DFT results

Q: What does rev-vdW-DF2 give for ZrMoTeSeS₂ [P-3m1]?
A: The volume is 22.6 Å³/atom.

Q: What does r2SCAN meta-GGA give for Ti₃TaFe₂NiIrAs₄ [P222₁]?
A: The volume is 15.4 Å³/atom.

Task: estimate the r2SCAN meta-GGA result for Ba3SnTe [Pnma].
Answer: volume 50.0 Å³/atom

Task: estimate the HSE06 hybrid DFT result for In₂Ga₂TeSe₃Cl₄ [P1].
Answer: volume 31.8 Å³/atom

Task: estimate the r2SCANh result for PrNdW₂N₆ [Pc].
Answer: volume 12.7 Å³/atom

When MnO (Fm-3m) is measured, the volume is 11.02 Å³/atom (diffraction).
Task: estimate the r2SCAN+U result for MnO [I-4m2].
Answer: volume 13.2 Å³/atom

Task: estimate the r2SCAN meta-GGA result for LaHfSi₄C₂N₅ [Cmc2₁].
Answer: volume 11.6 Å³/atom

Q: What does r2SCAN meta-GGA give for alpha-NaVO₂?
A: The volume is 10.3 Å³/atom.

Task: estimate the r2SCAN meta-GGA result for Ag2HgSiTe4 [Pmn21].
Answer: volume 31.6 Å³/atom

Q: What does r2SCAN meta-GGA give for Li₅C₁₈As [P-6m2]?
A: The volume is 10.5 Å³/atom.

Task: estimate the r2SCAN meta-GGA result for Sm₂GeO₅ [P2₁/c].
Answer: volume 13.9 Å³/atom

Task: estimate the r2SCAN meta-GGA result for Hf₂Pt₂InSb [I-42d].
Answer: volume 21.2 Å³/atom

Task: estimate the r2SCAN meta-GGA result for HfB₂O₅ [Fdd2].
Answer: volume 8.5 Å³/atom

Task: estimate the r2SCAN+rVV10 result for Cu2Be3Te4 [Pm].
Answer: volume 21.5 Å³/atom

When K4OBr2 (I4/mmm) is measured, the volume is 31.25 Å³/atom (diffraction).
Q: What does r2SCAN+rVV10 give for K₄OBr₂ [I4/mmm]?
A: The volume is 30.4 Å³/atom.

In experiments on MoTe2 (P63/mmc), the volume is 24.96 Å³/atom (diffraction).
Q: What does vdW-DF3-opt2 give for 1T-MoTe₂ [P-3m1]?
A: The volume is 25.3 Å³/atom.

Q: What does HSE06 hybrid DFT give for BaZn(O2)2 [F222]?
A: The volume is 14.2 Å³/atom.

Q: What does r2SCAN+rVV10 give for Os₃AgB₂ [P-6m2]?
A: The volume is 12.1 Å³/atom.

Q: What does r2SCAN meta-GGA give for Sc₂GaAl₅ [Pmmm]?
A: The volume is 16.9 Å³/atom.

Q: What does HSE06 hybrid DFT give for Si7Se12S2 [I-42d]?
A: The volume is 31.8 Å³/atom.

Task: estimate the r2SCAN meta-GGA result for TiNiZn₂ [Fm-3m].
Answer: volume 13.1 Å³/atom

Task: estimate the r2SCAN meta-GGA result for LaRhC [P4₂/mmc].
Answer: volume 19.0 Å³/atom

Task: estimate the r2SCAN meta-GGA result for RaSn₂ [P-3m1].
Answer: volume 38.1 Å³/atom

Experimentally, WO3 (P4/nmm) has a volume of 13.83 Å³/atom (diffraction).
Task: estimate the r2SCAN meta-GGA result for WO3 [P21/c].
Answer: volume 13.5 Å³/atom